Computed values

OFR2 run on C4H8N2O2Se (space group P-1), at a pressure of 3 GPa finished: calculated minimum direct energy gap = 2.374 eV
HSE06+D3(BJ) run on C30H12O4 (space group P-1), at a pressure of 8 GPa finished: calculated minimum direct energy gap = 1.610 eV; vs experiment: C30H12O4 (P-1): optical gap 2.2 eV (film, UV-vis absorption onset)
DD-RSH-CAM+SOC run on Ba3SrPb2O6 (space group P-3m1) finished: calculated minimum direct energy gap = 4.469 eV
EV93 run on C16H11IO (space group P1) finished: calculated minimum direct energy gap = 2.156 eV
BLYP run on rhombohedral BaBiO3, [0001], [11-20] shear strain component = +3.6% (remark: doubtful: the cells may differ in a second way, such as a distortion that only some of them made, so their differences needn't come from the stated change) finished: calculated minimum direct energy gap = 1.232 eV
HSE06+D3(BJ) run on BiSeCl (space group P21/m) finished: calculated minimum direct energy gap = 2.279 eV, median optical transition energy = 4.991 eV
r²SCAN run on Mg3P2O8 (space group Cmce), (001) in-plane biaxial strain of +2% finished: calculated minimum direct energy gap = 6.069 eV
TASK run on Ca2Al3GaTe8 (space group C2) finished: calculated minimum direct energy gap = 3.079 eV
PBE0 run on ZnCd4Se2Te3 (space group Cm) finished: calculated minimum direct energy gap = 1.836 eV
DD-PBE0 run on AgAlGeO4 (space group I-4), -1.2% biaxial strain in the (001) plane finished: calculated minimum direct energy gap = 3.342 eV
HSE06@PBE run on B6As (space group R-3m), +0.75% shear strain between [0001] and [11-20] finished: calculated minimum direct energy gap = 3.538 eV; vs experiment: B6As (R-3m): smallest direct gap 3.46 eV (film, room-temperature spectroscopic ellipsometry)
N12-SX run on Hg2Ga2S3Se (space group R3m) finished: calculated minimum direct energy gap = 0.505 eV
DFT-LDA run on Ba2SrSb2 (space group P-3m1) (remark: doubtful: the gap is so narrow that the bands may be crossed or inverted) finished: calculated minimum direct energy gap = 0.579 eV
HSE run on SnPt3S8 (space group C2/m) finished: calculated minimum direct energy gap = 1.860 eV
r²SCAN run on KAlTe2 (space group I4/mcm) finished: calculated minimum direct energy gap = 2.213 eV
DFT-LDA run on ScGaMgO4 (space group R3m) finished: calculated minimum direct energy gap = 3.286 eV
TASK run on GaB4AsSb4 (space group R3m) finished: calculated minimum direct energy gap = 1.567 eV
DD-r2SCANH run on C16H6S6 (space group C2/c), at a pressure of 6 GPa finished: calculated minimum direct energy gap = 2.294 eV
r²SCAN run on Ag2CdSiS2Se2 (space group C2), uniaxial strain ∥ [010]: +1.6%, transverse dimensions constant finished: calculated minimum direct energy gap = 1.159 eV
WC run on KSeO4 (space group P-1) finished: calculated minimum direct energy gap = 3.219 eV
PBE0 run on kesterite Cu2ZnSnSe4 finished: calculated minimum direct energy gap = 1.401 eV; vs experiment: band gap 1.0 eV
B3PW91 run on RuIn3 (space group P42/mnm) finished: calculated minimum direct energy gap = 1.530 eV
B3PW91 run on lithium niobite (LiNbO2), uniaxial strain ∥ [1-100]: +3%, transverse dimensions constant finished: calculated minimum direct energy gap = 2.577 eV
LDA (VWN) run on Ba2CdH6 (space group I4/mmm) finished: calculated minimum direct energy gap = 2.215 eV